Simulation summary

Calculations on Heusler Ni$_2$CuSn (+1.2% uniaxial strain along [111]) with PET-MAD-S 1.6 (machine-learned potential) yield an energy relative to the unstrained cell of 1.256 meV/atom and a uniaxial stress, positive in tension of 2.525 GPa. With DFT (r2SCAN), we obtain for ScGaAl2N4 (Cm) (-3% uniaxial strain along [010]) a mean electron mass of 0.30 electron masses. Calculations on monoclinic copper germanium sulphide with DFT (PBE) yield a lattice constant a of 6.492 Å, a lattice constant b of 11.31 Å, a lattice constant c of 6.535 Å, a density of 4.335 g/cm³, a mean distance to the nearest neighbour of 2.275 Å and a β of the conventional cell of 109.2 °. In the lab, it shows a = 5.3 Å (on the paper's own axes) and a density of 4.36 g/cm³. Calculations on NaAu$_2$ (#227) (at 2.5 GPa) with rSCAN yield a density of states within about 0.2 eV of the Fermi level of 0.226 states/eV per atom. With DFT (PBE), we obtain for Cs$_3$HBr$_2$ (#187) a lowest optical phonon at the zone centre (negative if imaginary) of 16.78 cm⁻¹. With HSE03, we obtain for MgCrO$_2$ (#166) (remark: not the ground state) a largest spin moment on one atom of 1.687 μB. With rev-vdW-DF2, we obtain for TiMoTe4 (P-3m1) (-1% biaxial strain in the (0001) plane) a strain normal to the (0001) plane of 0.961 %. With DFT (PBE), we obtain for In$_2$BAs$_3$ (#156) a volume of 24 Å³ per atom. Calculations on AsScSeTe$_2$ (#160) with PET-OMAD-S+D3(BJ) (machine-learned potential) yield a shear modulus (Hill average) of 35.10 GPa, a Young's modulus (Hill average) of 88.19 GPa, an elastic constant C11 of 96.27 GPa, an elastic constant C12 of 29.55 GPa, an elastic constant C13 of 47.62 GPa and an elastic constant C33 of 105.5 GPa. Calculations on WSn$_2$S$_6$ (#164) with rev-vdW-DF2 yield an energy of formation of -0.5 eV per atom. With PET-OMat-S (machine-learned potential), we obtain for CaLi$_9$Co$_2$ (#191) a bulk modulus of 20 GPa. With DFT (PBE), we obtain for an atomically thin sheet of ordered Mo$_{0.25}$W$_{0.75}$S$_2$ (remark: doubtful) a hole mass (harmonic mean over directions) of 0.439 m_e. With DFT (r2SCAN), we obtain for Zr2AlC MAX phase (P63/mmc) (at 3 GPa) a density of states within about 0.2 eV of the Fermi level of 0.318 states/eV per atom. With PET-OMat-S (machine-learned potential), we obtain for ordered In$_{0.25}$Ga$_{0.75}$P (#160) (+2.4% uniaxial strain along [1-100]) an energy relative to the unstrained cell of 4.263 meV/atom and a uniaxial stress, positive in tension of 2.553 GPa. Calculations on tantalum(V) oxide (#25) (+3% biaxial strain in the (001) plane) with SevenNet-0 (machine-learned potential) yield a volume of 13 Å³ per atom. In experiments on unstrained Ta2O5 (Pmmm), the volume is 12.73 Å³/atom (diffraction). Calculations on NaZnP (#129) (+3% uniaxial strain along [001], other dimensions held) with DFT (PBEsol) yield a mean distance to the nearest neighbour of 2.660 Å, a shortest distance from P to its first shell of neighbours of 2.483 Å and a longest distance from P to its first shell of neighbours of 2.483 Å. With MACE-MPA-0 (machine-learned potential), we obtain for Ni$_5$CuAl$_6$ (#65) a lowest optical phonon at the zone centre (negative if imaginary) of 83.54 cm⁻¹. Calculations on CaRh$_2$O$_4$ (#227) (+4.5% uniaxial strain along [111]) with DFT (PBE) (remark: doubtful) yield an energy relative to the unstrained cell of 12.29 meV/atom. With LAK, we obtain for KLaRu$_2$O$_6$ (#121) (-0.75% biaxial strain in the (001) plane) a net moment of 0.4 μB per atom. With MEAM (force field), we obtain for B2 NiMn (#221) (remark: without LO-TO splitting) a top optical phonon of 311 cm⁻¹. Calculations on Ti4PdPt3Sn4 (P-43m) with PBE0 yield a calculated band gap of 1.8 eV. Calculations on vanadium(III) nitride (#194) (-1% biaxial strain in the (0001) plane) with rSCAN yield a density of states within about 0.2 eV of the Fermi level of 0.431 states/eV per atom and a mean Fermi velocity of 2.806 10⁵ m/s. Calculations on ReSSe (#2) (-1% biaxial strain in the (001) plane) with PBE+D3(BJ) yield a longest distance from Se to its first shell of neighbours of 2.607 Å and a strain normal to the (001) plane of 1.084 %. Calculations on lithium metaborate (#14) (-1.5% biaxial strain in the (001) plane) with DFT (PBEsol) yield a mean electron mass of 0.63 electron masses.